Computed values

SevenNet-0 (machine-learned potential) gives TiCoNiSi$_{6}$ (space group P3m1) ([1$\bar{1}$00] axis strained uniaxially by -2%) a volume per atom of 14.2 Å^3/atom.
rev-vdW-DF2 gives Ga3B3N4As2 (space group P-6m2) a volume per atom of 16.1 Å^3/atom.
DFT-LDA gives YB$_{6}$ (space group Pm$\bar{3}$m) a volume per atom of 9.4 Å^3/atom.
MACE-MPA-0+D3(BJ) (machine-learned potential) gives Zn4GeSiO8 (space group I-4) (+2% uniaxial strain along [110]) a volume per atom of 12.1 Å^3/atom.
Experimentally, Pd (Fm-3m) has a volume of 14.75 Å³/atom (diffraction). GFN1-xTB (tight binding) predicts that face-centered cubic Pd has a volume per atom of 15.8 Å^3/atom.
revPBE predicts that CsHg$_{4}$As$_{3}$ (space group P4/mmm) has a volume per atom of 28.2 Å^3/atom.
GFN1-xTB (tight binding) gives Ge$_{3}$C (space group P$\bar{4}$m2) ([100] axis strained uniaxially by +2%) a volume per atom of 18.4 Å^3/atom.
SevenNet-l3i5 (machine-learned potential) gives RuCoAg$_{2}$ (space group Fm$\bar{3}$m) a volume per atom of 15.4 Å^3/atom.
DFT-LDA predicts that parkerite-type Pd$_{3}$Bi$_{2}$Se$_{2}$ has a volume per atom of 21.1 Å^3/atom.
DFT (r2SCAN) predicts that zinc-blende SnC (space group F$\bar{4}$3m) has a volume per atom of 16.1 Å^3/atom.
PBE+D3(BJ) gives AuAg$_{2}$Sn$_{3}$ (space group Fmm2) ([100] axis strained uniaxially by -3%) a volume per atom of 21.5 Å^3/atom.
MACE-MPA-0 (machine-learned potential) gives Sc$_{5}$C$_{3}$N (space group P6$_{3}$mc) (P = 1.5 GPa) a volume per atom of 15.0 Å^3/atom.
DFT (r2SCAN) predicts that NbMoN2 (space group P-3m1) (at 5 GPa) has a volume per atom of 10.3 Å^3/atom.
DFT (PBE) gives Ru$_{2}$Nb$_{3}$N$_{5}$ (space group R$\bar{3}$m) a volume per atom of 10.4 Å^3/atom.
RPBE predicts that NiAg$_{2}$In (space group P3m1) (P = 6 GPa) has a volume per atom of 17.2 Å^3/atom.
Measurements on MgO (Fm-3m) find a volume of 9.34 Å³/atom (diffraction). DFT (PBEsol) predicts that rock-salt MgO has a volume per atom of 9.4 Å^3/atom.
PET-MAD-S 1.6 (machine-learned potential) gives MgSiPAs (space group R3m) (+3% (0001) biaxial strain) a volume per atom of 23.6 Å^3/atom.
Experiment gives unstrained CsCl (Pm-3m) a volume of 35.04 Å³/atom (diffraction). PET-MAD-S 1.6 (machine-learned potential) predicts that alpha-CsCl (space group Pm$\bar{3}$m) (+0.75% (111) biaxial strain) has a volume per atom of 35.9 Å^3/atom.
r²SCAN+rVV10 predicts that MoSnS4 (space group P-6m2) has a volume per atom of 20.2 Å^3/atom.
PBE+D3(BJ) predicts that PbGa$_{4}$Te$_{7}$ (space group P$\bar{3}$m1) (-1.5% (0001) biaxial strain) has a volume per atom of 26.6 Å^3/atom.
DFT (r2SCAN) gives CrMoN$_{2}$ (space group P6$_{3}$/mmc) a volume per atom of 9.0 Å^3/atom.
SevenNet-l3i5 (machine-learned potential) predicts that Tl$_{3}$AsSe$_{2}$S (space group Cm) has a volume per atom of 31.2 Å^3/atom.
MACE-MPA-0 (machine-learned potential) gives B$_{6}$N$_{5}$P (space group Cm) a volume per atom of 6.9 Å^3/atom.
DFT (PBEsol) gives NiCo$_{2}$Se$_{4}$ (space group Fd$\bar{3}$m) (-3% (001) biaxial strain) a volume per atom of 15.9 Å^3/atom.
DFT-LDA predicts that MoAs (space group P6$_{3}$/mmc) has a volume per atom of 15.5 Å^3/atom.
vdW-DF-C09 gives MgZnO$_{2}$ (space group P3m1) (-1.5% (0001) biaxial strain) a volume per atom of 11.8 Å^3/atom.
When BiFeO3 (R3c) is measured, the volume is 12.48 Å³/atom (diffraction). MACE-MPA-0 (machine-learned potential) predicts that α-BiFeO$_{3}$ has a volume per atom of 13.1 Å^3/atom.
MACE-MPA-0 (machine-learned potential) predicts that Pb$_{2}$ZrSnO$_{6}$ (space group P4/mmm) (P = 8 GPa) has a volume per atom of 13.8 Å^3/atom.
PET-OMAD-S (machine-learned potential) gives PbTa$_{2}$O$_{6}$ (space group Pnma) a volume per atom of 13.3 Å^3/atom.
PET-OMAD-S (machine-learned potential) gives TiIn (space group P4/mmm) a volume per atom of 18.4 Å^3/atom.
DFT (PBEsol) predicts that Mg3ZnO4 (space group Cmmm) has a volume per atom of 9.4 Å^3/atom.
PET-MAD-S 1.6+D3(BJ) (machine-learned potential) gives Sr$_{2}$SCl$_{2}$ (space group Ibam) a volume per atom of 32.2 Å^3/atom.